Computed values

We ran PBEsol on MgY2HfO6 (R3) and found that its volume is 12.5 Å³ per atom.

We ran r²SCAN on Co2Al3 (I4/mmm) (external pressure of 3 GPa) and found that its volume is 11.9 Å³ per atom.

We ran MACE-MPA-0 (machine-learned potential) on Sc2Ti2BiSb (Cmcm) and found that its volume is 21.5 Å³ per atom.

When WGe2 (I4/mmm) is calculated with SevenNet-0 (machine-learned potential), the volume is 15.5 Å³ per atom.

We ran PBEsol on Li5MnPt6 (Immm) (spins ferromagnetic) and found that its volume is 13.4 Å³ per atom.

We ran HSE06 on Co2Pt2Ni3Al7 (P4/mmm) (+1% (001) biaxial strain) and found that its volume is 12.4 Å³ per atom.

We ran MACE-MPA-0 (machine-learned potential) on CaMg2P2 (I4/mmm) and found that its volume is 21.5 Å³ per atom.

When TaCoIrAl5 (Pmm2) is calculated with MACE-MPA-0 (machine-learned potential), the volume is 14.3 Å³ per atom.

We ran PBEsol on YMnIn (C2/m) and found that its volume is 20.6 Å³ per atom.

When PuAl3 (Pm-3m) (+3% (001) biaxial strain) is calculated with LDA, the volume is 18.9 Å³ per atom.

We ran rigid-ion Morse (force field) on α-quartz GeO2 (P3121) and found that its volume is 16.6 Å³ per atom. Measurements on GeO2 (P3121) find a volume of 13.54 Å³/atom (298 K, diffraction).

When Ag (+1.5% (110) biaxial strain) is calculated with MS-B86bl, the volume is 17.5 Å³ per atom. In the lab, unstrained Ag (Fm-3m) shows a volume of 17.05 Å³/atom (293 K, diffraction).

We ran SevenNet-0 (machine-learned potential) on Mn3AlTe6 (Pm) (external pressure of 4.5 GPa) and found that its volume is 22.5 Å³ per atom.

We ran r2SCAN+D4 on BSe (R-3m) and found that its volume is 16.3 Å³ per atom.

We ran HSE06+D3 on C8H10 (P21/c) (external pressure of 4 GPa) and found that its volume is 7.1 Å³ per atom. Measurements on C8H10 (P21/c) at ambient pressure find a volume of 9.18 Å³/atom (160 K, diffraction).

We ran PBEsol on double perovskite Ba2ZnWO6 and found that its volume is 13.2 Å³ per atom. In the lab, Ba2ZnWO6 (Fm-3m) shows a volume of 13.37 Å³/atom (diffraction).

When Ca2MgGeN (P4/mmm) is calculated with SOGGA, the volume is 19.3 Å³ per atom.

We ran r²SCAN on Ba2LuWO6 (P4/mmm) and found that its volume is 14.7 Å³ per atom.

We ran PBEsol on MnSn6 (Cmcm) (external pressure of 4 GPa) and found that its volume is 22.7 Å³ per atom.

We ran PBEsol on Ru2BiO6 (P-31m) (+1% (0001) biaxial strain) and found that its volume is 12.5 Å³ per atom.

We ran r²SCAN on Mn4GaAl3 (Pmmm) (spins ferromagnetic) and found that its volume is 13.4 Å³ per atom.

When Al5P4As (R-3m) is calculated with TM, the volume is 16.1 Å³ per atom.

When CaSc2Zn6 (P6/mmm) is calculated with MACE-MPA-0 (machine-learned potential), the volume is 18.7 Å³ per atom.

When CsYbF3 (Pm-3m) is calculated with SevenNet-l3i5 (machine-learned potential), the volume is 18.4 Å³ per atom.

When FeBi2O6 (Pnnm) (external pressure of 10 GPa) is calculated with PET-OMat-S (machine-learned potential), the volume is 12.8 Å³ per atom.

When K2MgCl2I2 (I4/mmm) (external pressure of 1 GPa) is calculated with PBEsol, the volume is 29.7 Å³ per atom.

We ran MACE-MPA-0 (machine-learned potential) on PbHgTe2 (C2/m) and found that its volume is 32.4 Å³ per atom.

We ran r²SCAN on Ta5Nb (P-3m1) (uniaxial strain ∥ [0001]: -1.5%) and found that its volume is 18.0 Å³ per atom.

When BaSrPbRuO6 (F-43m) is calculated with MACE-MPA-0 (machine-learned potential) (remark: not the ground state), the volume is 15.1 Å³ per atom.

We ran r²SCAN on Ga2Al3AsSb4 (Cm) (+1% uniaxial strain along [010]) and found that its volume is 28.1 Å³ per atom.

We ran rev-vdW-DF2 on NbW3S3Se5 (P3m1) (+2% (0001) biaxial strain) and found that its volume is 20.5 Å³ per atom.

We ran r²SCAN on Ti3Sb (Pm-3n) (-0.8% biaxial strain in the (001) plane) and found that its volume is 17.5 Å³ per atom. In the lab, unstrained Ti3Sb (Pm-3n) shows a volume of 17.76 Å³/atom (diffraction).